Formula; Space group; expt.; Method; Result
Co2NiBe2 intermetallic; No. 139; -; DFT (r2SCAN); atomic volume 9.2 Å^3/atom
Ru3Mn3BAs2; No. 189; -; DFT (r2SCAN); magnetization M 1.39 μB per atom
Na6O(SO3)(SO4); P3m1; -; DFT (r2SCAN); atomic volume 13.9 Å^3/atom
LuOBr; No. 129; volume = 19.73 Å³/atom (293 K, diffraction); DFT (r2SCAN); atomic volume 20.3 Å^3/atom
Ca2SiO4; No. 186; -; hybrid DFT (HSE06); calculated E_g^dir 4.82 eV
Te2IBr; No. 12; -; r2SCAN+D4; "mass density 5.11 g/cm^3; ΔE vs. competing phases 9 meV/atom"
rubidium sodium lutetium fluoride (Rb2NaLuF6); No. 12; -; DFT (r2SCAN); ΔE_f -3.58 eV/atom
cobalt chromium vanadium oxide (CoCrVO7); No. 1; -; r2SCAN+U; "mass density 3.43 g/cm^3; ΔE vs. competing phases 66 meV/atom"
TlGeI3; No. 62; -; r2SCAN+rVV10; "mass density 6.09 g/cm^3; ΔE vs. competing phases -3 meV/atom; E_coh per atom 2.64 eV/atom"
CeNiGa6; P4/mmm; -; DFT (r2SCAN); "mass density 7.24 g/cm^3; ΔE vs. competing phases -18 meV/atom; E_coh per atom 3.69 eV/atom; Fermi-level density of states 0.37 per eV per atom"
sodium chromium hydride (Na3Cr2H9); No. 160; -; DFT (r2SCAN); "maximum local magnetic moment 1.98 μB; saturation magnetization 0.00 T"
potassium titanium oxide (K2Ti2O5); No. 43; -; r2SCAN+U; calculated E_g^dir 4.54 eV
strontium molybdenum oxide (SrMoO3); No. 11; -; r2SCAN+U; calculated bandgap energy 0.68 eV
AlPO4; No. 82; -; AFQMC on cohesion (with the RPA's size correction); "cohesive energy from auxiliary-field quantum Monte Carlo 5.89 eV/atom; correlation fraction of the cohesive energy (E_coh^corr/E_coh) 32 %"
TaBa2O3N; No. 63; -; G₀W₀@r2SCAN, before the exciton; calculated QP gap E_g (G₀W₀, no e–h interaction) 2.26 eV
TlCsPo; No. 215; -; DFT-PBE; ΔE_f -0.52 eV/atom